First-principles data

Task: estimate the r2SCAN+rVV10 result for the anatase polymorph of TiO$_2$ with substitution of 2 Ti by Al and 2 O by Cl in every 8 formula units (lowest-energy arrangement identified, zero stress, space group P$\bar{1}$, ideal anatase cell setting with a ≤ b) (remark: not checked against measurements).
Answer: unit-cell dimension a 3.705 Å, b-axis length 3.707 Å, unit-cell dimension c 11.334 Å, unit-cell volume per formula unit (V/Z) 38.64 Å^3 and maximum absolute deviation of the lattice angles α, β, γ from 90° 6.8 degrees

Q: What does r2SCAN+rVV10 give for vacancy-compensated La-doped Pca2₁ ZrO$_2$, La on 12.5% of cation sites and vacancies on 3.12% of O sites ((001) thin film under +2% biaxial strain, one quasirandom Zr$_{28}$La$_4$O$_{62}$ supercell) (remark: not checked against measurements; the polar phase is strongly distorted)?
A: The a-axis length is 5.380 Å, the b-axis lattice constant is 5.243 Å and the cell length c is 5.133 Å.

Q: What does PBEsol give for zinc blende Al0.83Sc0.17N with In on 2.08% of the cation sites (stress-free, one quasi-random Al39Sc8InN48 cell) (remark: not checked against measurements)?
A: The a-axis length is 4.467 Å.

Task: estimate the r2SCAN+rVV10 result for GaN:Si with compensating cation vacancies, layered hexagonal with the layers fixed flat, cation-site fractions 6.25% Si and 2.08% vacant (cell and ions relaxed to zero stress, single Ga$_{44}$Si$_3$N$_{48}$ SQS cell) (remark: not checked against measurements).
Answer: a-axis length 3.276 Å and cell length c 4.712 Å

Task: estimate the RPBE result for CsCl-type TiOs.
Answer: unit cell dimension a 3.111 Å
Experiment gives TiOs (Pm-3m) a = 3.077 Å (B2).

Task: estimate the r2SCAN result for wurtzite AlN alloyed with Mg and W at 12.5% and 4.17% of the cation sites, respectively (cell and ions relaxed to zero stress, single Al$_{40}$Mg$_6$W$_2$N$_{48}$ SQS cell) (remark: not checked against measurements).
Answer: a-axis length 3.161 Å and cell length c 5.003 Å

Task: estimate the LDA result for La,F-codoped polar orthorhombic HfO$_2$ (Pca2₁) with La on 12.5% of cation sites and F on 6.25% of anion sites (cell and ions relaxed to zero stress, single Hf$_{28}$La$_4$O$_{60}$F$_4$ SQS cell) (remark: not checked against measurements).
Answer: a-axis length 5.246 Å, b-axis lattice constant 5.053 Å and cell length c 5.107 Å

Task: estimate the LDA result for polar orthorhombic (Pca21) ZrO$_2$ with In on 6.25% of the cation sites and Ta on 6.25% of the cation sites (cell and ions relaxed to zero stress, single Zr$_{28}$In$_2$Ta$_2$O$_{64}$ SQS cell) (remark: not checked against measurements).
Answer: a-axis length 5.212 Å, b-axis lattice constant 5.009 Å and cell length c 5.029 Å

Q: What does r2SCAN give for wurtzite AlN with B on 8.33% of the cation sites ((0001) film at +2% biaxial strain, one quasi-random Al44B4N48 cell) (remark: not checked against measurements)?
A: The a-axis length is 3.126 Å and the cell length c is 4.855 Å.

Q: What does r2SCAN+rVV10 give for B3-type GaN with cation-site occupancies of 4.17% Ca and 4.17% Hf (cell and ions relaxed to zero stress, single Ga$_{44}$Ca$_2$Hf$_2$N$_{48}$ SQS cell) (remark: not checked against measurements)?
A: The a-axis length is 4.538 Å.

Task: estimate the r2SCAN result for vanadium disilicide (VSi$_2$) (P6$_2$22).
Answer: unit cell dimension a 4.532 Å and cell length c 6.327 Å
Experimentally, it has a = 4.57, c = 6.37 Å (experimental value quoted from Chu et al. 1996).

Task: estimate the PBEsol result for sphalerite-structure AlN:Sc (29.2 at.% of cations) (cell and ions relaxed to zero stress, single Al$_{34}$Sc$_{14}$N$_{48}$ SQS cell).
Answer: a-axis length 4.513 Å

Q: What does r2SCAN+rVV10 give for a superlattice of alternating rutile TiO$_2$ and ZrO$_2$ layers in the (110) orientation (3/1 cation-layer repeat, stress σ = 0, SG Pm, ideal rutile axes, a ≤ b) (remark: not checked against measurements; the rutile cell can't hold a distortion that may lower it; functionals give different space groups)?
A: The unit-cell dimension a is 4.680 Å, the b-axis length is 4.680 Å, the unit-cell dimension c is 3.047 Å, the unit-cell volume per formula unit (V/Z) is 33.35 Å^3 and the maximum absolute deviation of the lattice angles α, β, γ from 90° is 1.4 degrees.

Task: estimate the r2SCAN+rVV10 result for anatase TiO2 with 2 In for Ti and 2 interstitial H in 8 formula units (lowest arrangement found, stress-free, space group P1, the ideal anatase cell's axes a ≤ b) (remark: not checked against measurements).
Answer: unit-cell dimension a 3.781 Å, b-axis length 3.799 Å, unit-cell dimension c 10.196 Å, unit-cell volume per formula unit (V/Z) 36.61 Å^3 and maximum absolute deviation of the lattice angles α, β, γ from 90° 1.3 degrees

Q: What does LDA give for Lu-doped layered hexagonal GaN (8.33% of cation sites, layers held flat) (wz (0001) in-plane lattice, ε$_∥$ = +2%, 1 SQS, Ga$_{44}$Lu$_4$N$_{48}$) (remark: not checked against measurements)?
A: The a-axis length is 3.259 Å and the cell length c is 4.815 Å.

Q: What does PBEsol give for perovskite-structured YScO$_3$ (equilibrium Pnma lattice, pseudocubic axes a, b, c from shortest to longest)?
A: The unit-cell dimension a is 3.917 Å, the b-axis length is 3.917 Å, the unit-cell dimension c is 3.935 Å and the unit-cell volume per formula unit (V/Z) is 60.29 Å^3.